Calculations on the (11-20) facet of trigonal Ag3 Co1 Cu2 (P3m1, #156) (8.2 Å thick layer) with r²SCAN yield a calculated band gap Eg of 0.00 eV.
Calculations on the (11-20) facet of hexagonal F1 La1 S1 (P-6m2, #187) (4.1 Å thick layer) with r²SCAN yield a calculated band gap Eg of 2.15 eV. Measurements on bulk F1 La1 S1 (P4/nmm) find a band gap of 2.71 eV (powder, diffuse reflectance).
Calculations on the (010) facet of monoclinic Cs2 H5 N1 (Cm, #8) (10.9 Å thick layer) with HSE06 yield a calculated band gap Eg of 3.10 eV.
With HSE12s, we obtain for the (11-20) surface of Hf2InC (R3m) (6.6 Å film) a calculated band gap Eg of 0.00 eV. As measured, bulk Hf2InC (211 MAX phase, P63/mmc) has a band gap of 0 eV (a metal, no gap).
Calculations on monoclinic ordered Mg₀.₅Hg₀.₅PbAs₂ (C2, #5) with MS2 yield a calculated band gap Eg of 0.00 eV.
Calculations on the (100) surface of CdHg4Se2Te3 (I-4m2) (9.0 Å film) with AM05 yield a calculated band gap Eg of 0.94 eV.
Calculations on CoTeMoO6 (P21212) with r²SCAN (remark: not the ground state) yield a calculated band gap Eg of 1.58 eV.
Calculations on monoclinic As2 In6 N1 P2 Sb1 (Cm, #8) with AM05 yield a calculated band gap Eg of 0.00 eV.
Calculations on Sc5Bi4Se (I4/mmm) with optPBE-vdW yield a calculated band gap Eg of 0.00 eV.
Calculations on the (001) surface of Au2Cu (I4/mmm) (11.0 Å film) with r2SCAN+SOC yield a calculated band gap Eg of 0.00 eV.
Calculations on the (110) facet of orthorhombic Ga1 La2 Rh2 (Cmce, #64) (7.6 Å thick layer) with HSE06 yield a calculated band gap Eg of 0.00 eV.
With HSE12, we obtain for BaOsCoO6 (P312) a calculated band gap Eg of 2.10 eV.
Calculations on the (110) facet of orthorhombic Ge1 Pd1 Y2 (Amm2, #38) (11.5 Å thick layer) with PBEsol yield a calculated band gap Eg of 0.00 eV.
With HSE06, we obtain for orthorhombic Hg2 Mg1 Se3 (Imm2, #44) a calculated band gap Eg of 0.93 eV.
With PBEsol, we obtain for a (110) film of Ta3Ag2 (about 7 Å thick, with Cd for the outermost Ag) a calculated band gap Eg of 0.00 eV.
With HSE06, we obtain for the (0001) facet of rhombohedral Ga1 P1 (R-3m, #166) (6.4 Å thick layer) a calculated band gap Eg of 2.65 eV. In experiments on bulk Ga1 P1 (phase not stated), the band gap is 2.26 eV (indirect, approximate).
With LDA, we obtain for the (110) surface of Mg2Rh (Cmcm) (12.4 Å film) a calculated band gap Eg of 0.00 eV.
Calculations on trigonal Ba1 Cl6 In1 Li1 (P312, #149) with HSE06 yield a calculated band gap Eg of 5.17 eV.
With HSE06, we obtain for the (110) facet of tetragonal Co1 Fe2 (I4/mmm, #139) (5.9 Å thick layer) a calculated band gap Eg of 0.00 eV.
Calculations on tetragonal Np1 S2 (P4/nmm, #129) with HSE06 yield a calculated band gap Eg of 0.00 eV.
With optPBE-vdW, we obtain for Ti2InN (P63/mmc) a calculated band gap Eg of 0.00 eV. In the lab, it shows a band gap of 0 eV (Cr2AlC type, a metal, no gap).
Calculations on tetragonal Al1 Cu1 Pd2 (I4/mmm, #139) with HSE06 yield a calculated band gap Eg of 0.00 eV.
With LDA, we obtain for orthorhombic ordered Ga₀.₇₅Al₀.₂₅As (Amm2, #38) a calculated band gap Eg of 0.53 eV. Experiment gives Ga0.75Al0.25As (alloy, F-43m) a band gap of 1.81 eV (film, 300 K, direct, reflectivity).
Calculations on tetragonal Bi1 Y1 Zr1 (I4/mmm, #139) with r2SCAN+SOC yield a calculated band gap Eg of 0.00 eV.
With HSE06, we obtain for the (110) facet of orthorhombic Rh1 Sn4 (Ccce, #68) (11.1 Å thick layer) a calculated band gap Eg of 0.00 eV.
With HSE06, we obtain for the (110) surface of Cu2CdGeSe4 (Pmn21) (10.4 Å film) a calculated band gap Eg of 1.72 eV. In experiments on bulk Cu2CdGeSe4 (wurtz-stannite, Pmn21), the band gap is 1.2 eV (300 K, direct).
With HISS, we obtain for the (010) facet of monoclinic As1 Ga3 In1 N3 (Cm, #8) (3.5 Å thick layer) a calculated band gap Eg of 3.40 eV.
Calculations on orthorhombic ordered Hf₀.₅Ti₀.₅GeO₄ (Imm2, #44) with DD-RSH-CAM yield a calculated band gap Eg of 4.64 eV.
Calculations on CdI2-type SiS₂ (P-3m1, #164) with GW (G₀W₀@PBEsol) yield a calculated band gap Eg of 2.38 eV.
With HSEsol, we obtain for BaPd2Al5 (Immm) a calculated band gap Eg of 0.00 eV.
Calculations on a two-dimensional structure of orthorhombic ordered LaSe₀.₅S₀.₅Te₂ (Amm2, #38) (1-layer-thick film) with rVV10 yield a calculated band gap Eg of 0.00 eV.
With LDA, we obtain for tetragonal Be1 Ge1 Mg1 P4 Pb1 (I-4, #82) a calculated band gap Eg of 0.39 eV.